First-principles data

PET-OMat-S (machine-learned potential) run on Zn2MgSe3 in No. 44, uniaxial [001] strain of +4.5% finished: energy relative to the unstrained cell = 6.550 meV/atom, uniaxial stress, positive in tension = 1.982 GPa
WC run on ZrNCl, 2D sheet, biaxial strain ε_∥ = +2.4% finished: electron affinity = 4.92 eV
PBE+D3(BJ) run on CuCoS2 in P-6m2 finished: density of states within about 0.4 eV of the Fermi level = 0.704 states/eV per atom, spin polarisation near the Fermi level = -36.44 %, largest spin moment on one atom = 1.477 μB
DFT-PBEsol run on ordered In0.5Al0.5P in No. 115, uniaxial [001] strain of +1% finished: lattice constant a = 3.994 Å, lattice constant c = 5.721 Å, density = 3.706 g/cm³, mean distance to the nearest neighbour = 2.423 Å, shortest distance from Al to its first shell of neighbours = 2.387 Å, longest distance from Al to its first shell of neighbours = 2.387 Å
SevenNet-l3i5 (machine-learned potential) run on ordered Cd0.5Zn0.5Se in No. 160, +3% (0001) biaxial strain finished: volume = 27.7 Å³ per atom
DFT (LDA) run on Sn2Si3C4Ge in No. 160 (remark: doubtful: it includes the strain energy of another functional's geometry) finished: energy of formation = 0.27 eV per atom
r2SCAN0 run on ScAl3O6 in R-3 finished: computed smallest direct gap = 8.475 eV
MACE-MPA-0 (machine-learned potential) run on AlGa7Sb3As5 in No. 8 finished: lowest optical phonon at the zone centre (negative if imaginary) = 47.48 cm⁻¹
DFT-PBEsol run on antifluorite Li2O, at 8 gigapascals finished: volume = 7.7 Å³ per atom [measured: Li2O (Fm-3m) at ambient pressure: volume = 8.19 Å³/atom (diffraction)]
DFT-PBEsol run on Sn2Pd3Sb2 in No. 8 finished: energy of formation = -0.45 eV per atom
PET-OMat-S (machine-learned potential) run on Ni12PtFe2Mn in No. 166 finished: elastic constant C44 = 77.22 GPa
PBE+D3(BJ) run on MoSeTe in P-6m2, +2.25% uniaxial strain along [1-100] finished: lattice constant a = 3.432 Å, lattice constant c = 13.13 Å, density = 7.606 g/cm³, mean distance to the nearest neighbour = 2.621 Å, shortest distance from Se to its first shell of neighbours = 2.549 Å, longest distance from Se to its first shell of neighbours = 2.568 Å